Calculated properties

When AlGa5N6 (space group P31m, No. 157) (+1% uniaxial strain along [11-20]) is calculated with HSE06@PBE, the theoretical bandgap energy is 3.26 eV.
Measurements on unstrained C (diamond, Fd-3m) find a highest zone-centre phonon of 1332 cm⁻¹ (single crystal, Raman). When rhombohedral graphite (carbon) (-2% biaxial strain in the (0001) plane) is calculated with GFN1-xTB (tight binding) (remark: without LO-TO splitting), the ω_max(Γ) is 1631 cm-1.
We ran PBEsol on SbTaO4 (space group Cmmm, No. 65) and found that its Debye temperature from elastic constants is 400.6 K.
When NbMo3Te8 (space group P-6m2) is calculated with LDA, the density of states N(E) averaged over approximately E_F ± 0.4 eV is 0.281 states/eV per atom.
When Ge3Si3N8 (space group P-6, No. 174) (+2.4% biaxial strain in the (0001) plane, other dimensions held) is calculated with PBEsol, the theoretical minimum vertical band gap is 2.544 eV.
We ran PBEsol on Pt3Pd (space group Pm-3m, No. 221) (+1.2% shear strain between [110] and [001]) and found that its density of states N(E) averaged over approximately E_F ± 0.2 eV is 1.885 states/eV per atom.
When Ta6ZrC7 (space group R-3m, No. 166) (at 16 GPa) is calculated with LDA, the density of states N(E) averaged over approximately E_F ± 0.4 eV is 0.286 states/eV per atom.
When unstrained Si3N4 (P31c) is measured, the optical gap is 5.6 eV (powder, diffuse reflectance edge). We ran PBE0@PBE on α-silicon nitride (+1.6% uniaxial strain along [0001]) and found that its theoretical minimum vertical band gap is 7.096 eV.